First-principles data

[DFT-PBE] Sr3Ru2O7 (I4/mmm), -0.75% uniaxial strain along [110]: V/N = 13 Å³/atom; vs experiment: unstrained Sr3Ru2O7 (I4/mmm): volume 12.96 Å³/atom (diffraction)
[DFT-PBEsol] rhombohedral ordered Mg₀.₂Zn₀.₈S (R3m): V/N = 20 Å³/atom
[DFT-PBE] hexagonal CaTiCo₁₀ (P6/mmm), -3% biaxial strain parallel to (0001) (remark: doubtful): V/N = 13 Å³/atom
[DFT-r2SCAN] orthorhombic Ti₄Si₃C (Fmmm): V/N = 14 Å³/atom
[DFT-PBE] tetragonal ordered Ta₀.₅Nb₀.₅Pt₃ (P4/mmm): V/N = 16 Å³/atom
[DFT-PBEsol] tetragonal CrTaO₄ (I4₁md): V/N = 11 Å³/atom
[MS2] tetragonal SbHF₂ (P4/mmm): V/N = 19 Å³/atom
[PET-OMAD-S (machine-learned potential)] rhombohedral Hg₆ZnSeTe₆ (R3m), -1% biaxial strain parallel to (0001): V/N = 32 Å³/atom
[DFT-PBE] rhombohedral LuGa₂AlO₆ (R3): V/N = 10 Å³/atom
[PET-OMat-S (machine-learned potential)] rhombohedral CdSnSTe (R3m): V/N = 27 Å³/atom
[DFT-PBEsol] orthorhombic MgScGe₂ (Amm2), +0.8% biaxial strain parallel to (001): V/N = 19 Å³/atom
[DFT-r2SCAN] CsCl-type LiAu (Pm-3m) (remark: doubtful): V/N = 15 Å³/atom
[MACE-MPA-0 (machine-learned potential)] monoclinic ordered InP₀.₃₇₅As₀.₆₂₅ (Pm), Pm atomic arrangement with 33% mixed pairs: V/N = 28 Å³/atom
[DFT-PBE] θ-TaN (P-6m2): V/N = 11 Å³/atom; vs experiment: volume 10.78 Å³/atom (diffraction)
[DFT (LDA)] trigonal LiNbO₃, +3% biaxial strain parallel to (0001): V/N = 11 Å³/atom; vs experiment: unstrained LiNbO3 (R3c): volume 10.63 Å³/atom (293 K, diffraction)
[DFT-PBEsol] cubic Hf₃N₄ (I-43d), +0.8% biaxial strain parallel to (001): V/N = 15 Å³/atom
[DFT-PBE] tetragonal Ti₂Ag (I4/mmm), at 1.5 GPa: V/N = 17 Å³/atom
[MACE-MPA-0 (machine-learned potential)] zinc-blende SnC (F-43m): V/N = 16 Å³/atom
[DFT-r2SCAN] tetragonal ordered BaTi₀.₅Zr₀.₅O₃ (P4/mmm), uniaxial [100] strain of -1%: V/N = 14 Å³/atom
[GFN1-xTB (tight binding)] CoNi3Si8 (Pmmm), +3.6% uniaxial strain along [001]: V/N = 15 Å³/atom
[PET-OMat-S+D3(BJ) (machine-learned potential)] BiSb3Te6 (R3m), -0.75% biaxial strain in the (0001) plane: V/N = 32 Å³/atom
[DFT-PBEsol] monoclinic ordered Sr₀.₅Ca₀.₅Cd₂P₂ (C2/m): V/N = 22 Å³/atom
[rigid-ion Morse (force field)] tetragonal BaCaTiO₄ (I4mm), -0.8% biaxial strain parallel to (100): V/N = 14 Å³/atom
[DFT-PBEsol] cubic Nb₆AlSb (Pm-3): V/N = 18 Å³/atom